DFT results

When the point defect P(Se) (site 2 of 5) in ordered HfS0.75Se1.25 (Pm) (on 1 of 10 sublattice sites) is calculated with r2SCAN+D3(BJ) (remark: doubtful), the calculated maximum bandgap in the neighbourhood of the Fermi energy is 0.497 eV.
When the neutral point defect V(Ti) in a sheet of Ti2ZrSe6 (27-atom simulation cell) is calculated with r2SCAN+D3(BJ), the calculated maximum bandgap in the neighbourhood of the Fermi energy is 0.797 eV and the calculated E_LUMO − E_HOMO is 0.797 eV.
We ran DFT-HSE06 on the point defect Sn(As) (site 2 of 2) in Ga6P3As2Sb (Cm) (on 1 of 6 sublattice sites) and found that its calculated maximum bandgap in the neighbourhood of the Fermi energy is 0.548 eV and its calculated E_LUMO − E_HOMO is 0.000 eV.
When the point defect Bi(Te) (site 1 of 4) in GaAuTe2 (P1) (on 1 of 12 sublattice sites) is calculated with r2SCAN+SOC, the calculated maximum bandgap in the neighbourhood of the Fermi energy is 0.212 eV and the calculated E_LUMO − E_HOMO is 0.000 eV.
When the point defect F(O) (site 1 of 3) in NbCsP2O8 (C2/m) (on 1 of 24 sublattice sites) is calculated with DSH, the calculated maximum bandgap in the neighbourhood of the Fermi energy is 3.779 eV, the calculated E_LUMO − E_HOMO is 2.200 eV, the net spin magnetisation per cell is 1 μB and the max. atomic spin moment ms is 0.501 μB.
We ran vdW-DF-cx on the point defect Sb(Te) (site 2 of 2) in ScRbTe2 (R3m) (on 1 of 14 sublattice sites) and found that its calculated maximum bandgap in the neighbourhood of the Fermi energy is 0.735 eV and its calculated E_LUMO − E_HOMO is 0.000 eV.
Experimentally, undoped CuScO2 (3-layer polytype, R-3m) has an optical gap of 3.88 eV (powder, UV-vis absorption spectra). When the point defect Fe(Cu) in delafossite CuScO2 (R-3m) (on 1 of 7 sublattice sites) is calculated with DFT-HSE06 (remark: doubtful: the cells may be in different spin or electronic states, so their differences needn't come from the stated change), the calculated maximum bandgap in the neighbourhood of the Fermi energy is 2.094 eV and the calculated E_LUMO − E_HOMO is 2.094 eV.
When undoped TaK7As4 (Pmn21) is measured, the band gap is 1.8 eV. When the neutral point defect Kr(i) in TaK7As4 (Pmn2_1) (24-atom simulation cell) is calculated with DFT-HSE06, the calculated maximum bandgap in the neighbourhood of the Fermi energy is 1.943 eV and the calculated E_LUMO − E_HOMO is 1.943 eV.
When SiO2 (amorphous, fused silica) is measured, the band gap is 9.0 eV (298 K). When SiO2 (P1) is calculated with TM, the calculated maximum bandgap in the neighbourhood of the Fermi energy is 5.782 eV and the calculated E_LUMO − E_HOMO is 5.782 eV.
When the neutral point defect P(i) in GaIn5P6 (C222) (24-atom simulation cell) is calculated with DFT-HSE06, the calculated maximum bandgap in the neighbourhood of the Fermi energy is 0.869 eV and the calculated E_LUMO − E_HOMO is 0.000 eV.
We ran B1WC on the point defect Sn(Ge) in CuY3GeSe7 (P6_3) (on 1 of 4 sublattice sites) and found that its calculated maximum bandgap in the neighbourhood of the Fermi energy is 2.206 eV and its calculated E_LUMO − E_HOMO is 2.206 eV.
We ran DD-r2SCANH on the neutral point defect N(P) (site 1 of 4) in Al6NP4As (Pm) (24-atom simulation cell) and found that its calculated maximum bandgap in the neighbourhood of the Fermi energy is 1.094 eV and its calculated E_LUMO − E_HOMO is 1.094 eV.
We ran PBEsol+D3(BJ) on the point defect As(S) (site 2 of 3) in Cd6S5Se (P1) (on 1 of 15 sublattice sites) (remark: doubtful: the moment doesn't fit the electron count, so bands are partly filled on this k-mesh) and found that its calculated maximum bandgap in the neighbourhood of the Fermi energy is 0.414 eV and its calculated E_LUMO − E_HOMO is 0.000 eV.
We ran DD-r2SCANH on a neutral Zn vacancy in MgCdZn2O4 (Pmm2) (32-atom cell) and found that its calculated maximum bandgap in the neighbourhood of the Fermi energy is 1.517 eV, its calculated E_LUMO − E_HOMO is 1.205 eV, its net spin magnetisation per cell is 2 μB and its max. atomic spin moment ms is 0.731 μB.
When the neutral point defect V(O) (next to 1 H) in Li3HTeO4 (P2_1/m) (36-atom simulation cell) is calculated with HSE06+D3(BJ), the calculated maximum bandgap in the neighbourhood of the Fermi energy is 4.700 eV and the calculated E_LUMO − E_HOMO is 4.700 eV.
Measurements on CuGaTe2 (I-42d) find a band gap of 1.2 eV. When chalcopyrite copper gallium telluride is calculated with DFT-r2SCAN, the calculated maximum bandgap in the neighbourhood of the Fermi energy is 0.724 eV and the calculated E_LUMO − E_HOMO is 0.724 eV.
Measurements on undoped CdSe (P63mc) find a band gap of 1.7 eV (bulk). We ran DFT-HSE06 on the point defect S(Se) (site 1 of 2) in CdSe (cadmium selenide) (Pmmn) (on 1 of 12 sublattice sites) and found that its calculated maximum bandgap in the neighbourhood of the Fermi energy is 1.604 eV and its calculated E_LUMO − E_HOMO is 1.604 eV.
We ran evGW0@r2SCAN on the neutral point defect V(As) (site 3 of 4) in BeAs2 (P2_1/c) (48-atom simulation cell) and found that its calculated maximum bandgap in the neighbourhood of the Fermi energy is 0.530 eV and its calculated E_LUMO − E_HOMO is 0.530 eV.
When the point defect P(O) (5-fold site) in MgV2O6 (magnesium metavanadate) (C2/m) (on 1 of 36 sublattice sites) is calculated with DFT-HSE06 (remark: doubtful), the calculated maximum bandgap in the neighbourhood of the Fermi energy is 1.984 eV.
We ran DD-RSH-CAM on ordered Mg0.25Zn0.75S0.25Te0.75 (Amm2) and found that its calculated maximum bandgap in the neighbourhood of the Fermi energy is 1.734 eV and its calculated E_LUMO − E_HOMO is 1.734 eV.
We ran DFT-HSE06 on the point defect Sn(Ga) (site 3 of 3) in ordered Ga0.5Al0.5Sb (Pmm2) (on 1 of 6 sublattice sites) and found that its calculated maximum bandgap in the neighbourhood of the Fermi energy is 0.880 eV and its calculated E_LUMO − E_HOMO is 0.000 eV.
When Ni substituting for Ga in Ga2SiO5 (Cmcm) (12.5% Ni) is calculated with HISS, the calculated maximum bandgap in the neighbourhood of the Fermi energy is 3.477 eV, the calculated E_LUMO − E_HOMO is 3.477 eV, the net spin magnetisation per cell is 1 μB and the max. atomic spin moment ms is 0.902 μB.
We ran DFT-HSE06 on the point defect As(Te) (site 2 of 8) in ordered Hg0.625Zn0.375Te (P1) (on 1 of 16 sublattice sites) and found that its calculated maximum bandgap in the neighbourhood of the Fermi energy is 0.448 eV and its calculated E_LUMO − E_HOMO is 0.000 eV.
When the neutral point defect V(Bi) (12-fold site) in Bi2Ba5O2 (P4/mmm) (36-atom simulation cell) is calculated with DFT-HSE06 (remark: doubtful: the moment doesn't fit the electron count, so bands are partly filled on this k-mesh), the calculated maximum bandgap in the neighbourhood of the Fermi energy is 0.449 eV, the calculated E_LUMO − E_HOMO is 0.000 eV, the net spin magnetisation per cell is 0.500 μB and the max. atomic spin moment ms is 0.008 μB.